First-principles data

Crystal & Symmetry & Case & Method & Calculated direct band gap [eV] & experimental value \\
\hline
magnesium tin oxide MgSnO2 & P4mm & at 2 gigapascals & HSE06@PBE & 2.594 & - \\
cadmium zinc sulfide CdZnS2 & P3m1 & biaxially strained by +2.4% in the (0001) plane & AM05 & 1.353 & - \\
rubidium hydride RbH & Fm-3m & with the lattice vectors of CsH & GW (G0W0 from PBE) & 5.292 & unstrained RbH (Fm-3m): band gap 4.91 eV (powder, optical transmission) \\
SnPbBr4 & P2/m & - & PBE0 & 3.641 & - \\